Calculated properties

Sb2Se2S (Cm, monoclinic) / HSE06+D3 / volume: 26.2 A^3/atom
Ga2S2Te (I41md, tetragonal), P_Ga defect, on 1 of 12 sublattice sites / vdW-DF2 (remark: doubtful: it includes the strain energy of another functional's geometry) / energy of substitution: 2.30 eV
Zr4Ti3N7 (P-1, triclinic) / HSE / mean density of states in a window of roughly ±0.4 eV centred on EF: 0.300 states/eV per atom
Sr5CaO6 (C2/m), P substituting for O (site 2 of 2), 1 in 24 / GW (G0W0@r2SCAN) / calculated HOMO-LUMO gap: 2.002 eV
ordered Mg0.25Zn0.75La (Pmmm, orthorhombic), Ca_La defect (next to 6 La, 2 Mg and 6 Zn), on 1 of 16 sublattice sites / GGA-PBEsol / energy of substitution: 0.12 eV
TiSn2PtSe8 (P3m1, trigonal) / B3LYP / calculated largest gap near EF: 0.761 eV / calculated HOMO-LUMO gap: 0.761 eV
ReCr2O6 (P42/mnm) / r²SCAN / volume: 10.2 A^3/atom; vs experiment: volume 10.22 Å³/atom (diffraction)
RbCo3O6, (010) film, about 13 Å thick (on the ordered crystal's own axes), with Ir for the outermost Co / N12 / largest atomic spin magnetic moment: 0.720 Bohr magnetons